Computed values

* WC (tungsten carbide) (P6₃/mmc): PBEsol mean atomic volume 10 Å^3/atom; vs measured: WC (P-6m2): volume = 10.32 Å³/atom (diffraction)
* Au₂AgZn intermetallic (P4/mmm): LDA (remark: doubtful: it includes the strain energy of another functional's geometry) ΔE_f -0.1 eV per atom
* C₄H₄I₂HgN₂ (C2/c): r2SCAN+D3(BJ) mean distance between the iodine site and the 10 closest atoms 3.354 angstrom
* ReSTe (P6̄m2): r2SCAN+rVV10 N(E) within ~0.2 eV of E_F 0.806 states/eV per atom